Simulation summary

Calculations on rock-salt NaF (Fm-3m) (at 3 GPa) with DFT-LDA yield an average volume per atom of 10.7 A^3/atom. Experimentally, NaF (Fm-3m) at ambient pressure has a volume of 12.44 Å³/atom (303 K, diffraction).
With GGA-PBEsol, we obtain for zinc-blende CdS (#216) an average volume per atom of 24.8 A^3/atom. As measured, CdS (F-43m) has a volume of 24.81 Å³/atom (diffraction).
With DFT-LDA, we obtain for rock-salt HfN an average volume per atom of 11.1 A^3/atom. When it is measured, the volume is 11.53 Å³/atom (diffraction).
Calculations on rock-salt LiCl (#225) with PET-MAD-S 1.6 (machine-learned potential) yield an average volume per atom of 16.8 A^3/atom. Measurements on it find a volume of 17.00 Å³/atom (diffraction).
With GGA-PBE, we obtain for hcp Mg (#194) (+3% biaxial strain in the (10-10) plane) an average volume per atom of 23.5 A^3/atom. As measured, unstrained Mg (P63/mmc) has a volume of 23.79 Å³/atom (diffraction).
Calculations on YSeH (#187) (+2.4% uniaxial strain along [11-20]) with AM05 yield an average volume per atom of 16.4 A^3/atom.
Calculations on AgAuSn2 (P-3m1) with r²SCAN yield an average volume per atom of 23.2 A^3/atom.
With GGA-PBE, we obtain for δ-Al₃Pd₂ (#164) an average volume per atom of 16.3 A^3/atom.
Calculations on ZrPtSi (F-43m) with GGA-PBEsol (remark: doubtful) yield an average volume per atom of 18.6 A^3/atom. As measured, ZrPtSi (Pnma) has a volume of 16.17 Å³/atom (295 K, diffraction).
With PET-OMat-S (machine-learned potential), we obtain for Cu3P (P63/mmc) an average volume per atom of 12.7 A^3/atom. Measurements on Cu3P (P63cm) find a volume of 12.61 Å³/atom (diffraction).
Calculations on CaC₂-I (#139) (at 5 GPa) with r2SCAN+D3(BJ) yield an average volume per atom of 14.6 A^3/atom. In experiments on CaC2 (P-1) at ambient pressure, the volume is 16.32 Å³/atom (diffraction).
With GGA-PBEsol, we obtain for SnS (#131) an average volume per atom of 25.6 A^3/atom. When SnS (Pnma) is measured, the volume is 24.31 Å³/atom (diffraction).
With vdW-DF2, we obtain for Heusler AlPd₂Sc (#225) an average volume per atom of 17.6 A^3/atom.
With GGA-PBE, we obtain for CuSe₂ (#205) an average volume per atom of 19.6 A^3/atom. As measured, CuSe2 (Pnnm) has a volume of 19.43 Å³/atom (diffraction).
Calculations on AuIn2 (Fm-3m) with r²SCAN yield an average volume per atom of 23.7 A^3/atom. In experiments on AuIn2 (Fm-3m), the volume is 22.91 Å³/atom (diffraction).
With r²SCAN, we obtain for ordered Sn₀.₂₅Si₀.₇₅ (#156) (+1% biaxial strain in the (0001) plane) an average volume per atom of 23.9 A^3/atom.
Calculations on ordered Sc₀.₇₅Al₀.₂₅N (#139) with PET-OMAD-S (machine-learned potential) yield an average volume per atom of 10.5 A^3/atom.
Calculations on cubic Na₂S with GGA-PBEsol yield an average volume per atom of 22.9 A^3/atom. Experimentally, Na2S (Fm-3m) has a volume of 23.39 Å³/atom (diffraction).
Calculations on ZnTe (F-43m) (+3% uniaxial strain along [111]) with vdW-DF-C09 yield an average volume per atom of 29.4 A^3/atom. Experiment gives unstrained ZnTe (F-43m) a volume of 28.22 Å³/atom (diffraction).
Calculations on TaNi2 (I4/mmm) (-1% uniaxial strain along [110]) with EAM (force field) (remark: doubtful: it relaxed to a cell whose proportions differ from the given one's by over 8%) yield an average volume per atom of 12.7 A^3/atom. In experiments on unstrained TaNi2 (I4/mmm), the volume is 13.23 Å³/atom (diffraction).
With DFT-LDA, we obtain for VTaN₂ (#187) an average volume per atom of 9.3 A^3/atom.
With PET-OMat-S (machine-learned potential), we obtain for Nowotny–Juza ZnLiP (at 8 GPa) an average volume per atom of 14.3 A^3/atom. In the lab, ZnLiP (F-43m) at ambient pressure shows a volume of 16.08 Å³/atom (diffraction).
Calculations on AlB2-type MoB₂ (at 5 GPa) with GGA-PBEsol yield an average volume per atom of 8.5 A^3/atom. Measurements on MoB2 (P6/mmm) at ambient pressure find a volume of 8.27 Å³/atom (diffraction).
With r²SCAN, we obtain for InSb-I an average volume per atom of 35.3 A^3/atom. In experiments on it, the volume is 33.85 Å³/atom (diffraction).
Calculations on Si2N (P42/mnm) with GGA-PBEsol yield an average volume per atom of 19.4 A^3/atom.
With SevenNet-l3i5 (machine-learned potential), we obtain for NbHfCN (#156) an average volume per atom of 11.7 A^3/atom.
Calculations on PtIr (#123) with GGA-PBE yield an average volume per atom of 15.0 A^3/atom.
With GGA-PBEsol, we obtain for MoCu (P4/mmm) an average volume per atom of 13.3 A^3/atom.
Calculations on YKS₂ (#166) (at 6 GPa) with GGA-PBEsol yield an average volume per atom of 22.6 A^3/atom. As measured, YKS2 (R-3m) at ambient pressure has a volume of 25.54 Å³/atom (293 K, diffraction).
Calculations on Hf₂TaC₃ (#164) with AM05 yield an average volume per atom of 11.7 A^3/atom.
Calculations on Ba2NCl (R-3m) with LAK yield an average volume per atom of 28.4 A^3/atom.
With GGA-PBE, we obtain for AlTa (#164) an average volume per atom of 17.4 A^3/atom.